First-principles data

1. ordered In₀.₂Ga₀.₈Sb (R3m), (11-20)-oriented surface, slab thickness = 4.5 Å: r²SCAN (remark: doubtful: it includes the strain energy of another functional's geometry) surface energy per unit area 0.4 J/m2
2. M'-type YTaO₄: B3LYP computed maximum bandgap in the neighbourhood of the Fermi energy 5.933 eV, computed occupied-unoccupied gap 5.933 eV; vs experiment: optical gap = 5.1 eV (at an unstated temperature, from absorption and luminescence, on a powder)
3. ordered In₀.₅Ga₀.₅N (Pmn2₁), (100)-oriented surface, slab thickness = 5.1 Å: PBE+D3(BJ) ionisation energy 5.3 eV
4. Ge1 O8 Si1 Sn1 Ti1 (P1): GGA-PBEsol average high-frequency dielectric constant 2.787, zero-frequency electronic refractive index (directional average) 1.669